crystal; space group; system; functional; remark; result; lab value
YWO4; Cmmm; -; GGA-PBEsol; -; near-Fermi-level density of states (DOS, window half-width ≈ 0.4 eV) 0.439 states/eV per atom; -
TiPt6Sn; P4/mmm; -; r²SCAN+D3(BJ)+SOC; -; near-Fermi-level density of states (DOS, window half-width ≈ 0.4 eV) 0.399 states/eV per atom; -
HfPd6Al; P4/mmm; neutral vacancy on the aluminum sublattice (VAl), periodic cell with 32 atoms; HSE06 hybrid DFT; -; near-Fermi-level density of states (DOS, window half-width ≈ 0.4 eV) 0.411 states/eV per atom; -
PtAgBi2O6; R3; N substituting for O (4-fold site), 1 in 18; GGA-PBEsol; doubtful: the average over energy may be far from the value at the Fermi level itself, and can even change the other way; near-Fermi-level density of states (DOS, window half-width ≈ 0.4 eV) 0.288 states/eV per atom; -
Ru3CuAl6; Amm2; neutral aluminum antisite on the ruthenium site (AlRu) (next to 9 Al, 4 Cu and 1 Ru), periodic cell with 30 atoms; HSE06 hybrid DFT; -; near-Fermi-level density of states (DOS, window half-width ≈ 0.4 eV) 0.198 states/eV per atom; -
HfZr4NbN6; P3m1; neutral N vacancy (site 1 of 6), 36-atom cell; r2SCAN meta-GGA; -; near-Fermi-level density of states (DOS, window half-width ≈ 0.4 eV) 0.339 states/eV per atom; -
Ca2Ni3AlSi4; P-4m2; -; r²SCAN+SOC; -; near-Fermi-level density of states (DOS, window half-width ≈ 0.4 eV) 0.386 states/eV per atom; -
W; Pm-3n; -; HISS; -; near-Fermi-level density of states (DOS, window half-width ≈ 0.4 eV) 0.227 states/eV per atom; -
GaAl3N2As2; Pm; -; r²SCAN+D3(BJ); -; near-Fermi-level density of states (DOS, window half-width ≈ 0.4 eV) 0.029 states/eV per atom; -
Ti6VSb2; P-62m; tin replacing antimony (Sn_Sb), sublattice concentration 1/6; optB88-vdW; -; near-Fermi-level density of states (DOS, window half-width ≈ 0.4 eV) 1.083 states/eV per atom; -
CaScSn6; P4/mmm; -; GGA-PBEsol; -; near-Fermi-level density of states (DOS, window half-width ≈ 0.4 eV) 0.464 states/eV per atom; -
W3VS6Se2; Imm2; neutral selenium antisite on the tungsten site (Se_W) (next to 6 S), periodic cell with 24 atoms; HSE06+D3(BJ); -; near-Fermi-level density of states (DOS, window half-width ≈ 0.4 eV) 0.141 states/eV per atom; -
V5InBC; Imm2; -; r2SCAN meta-GGA; -; "near-Fermi-level density of states (DOS, window half-width ≈ 0.4 eV) 0.544 states/eV per atom; Hill-averaged shear modulus GH 85.45 GPa; VRH-averaged elastic modulus E 223.7 GPa; ΔH_mix relative to V5InC2 (Immm) and V5InB2 (Immm) -7.603 meV atom⁻¹; Poisson's ratio (Voigt–Reuss–Hill average) 0.309; longitudinal sound velocity vl (polycrystalline) 6.862 km/s"; -
La2Cu2Ga; C2/m; gold replacing copper (AuCu), sublattice concentration 1/14; r2SCAN meta-GGA; -; near-Fermi-level density of states (DOS, window half-width ≈ 0.4 eV) 0.799 states/eV per atom; -
FeGe2; I4/mcm; -; HSE06 hybrid DFT; -; "near-Fermi-level density of states (DOS, window half-width ≈ 0.4 eV) 0.259 states/eV per atom; electron spin polarization in an energy window around EF 22.77 %; largest local spin magnetic moment μ_spin 2.687 μB"; ordered moment = 1.2 μB (for Fe)
TiHf2NbC4; P2/m; neutral vacancy on the hafnium sublattice (VHf) (site 2 of 2), periodic cell with 32 atoms; HSE12s; -; near-Fermi-level density of states (DOS, window half-width ≈ 0.4 eV) 0.185 states/eV per atom; -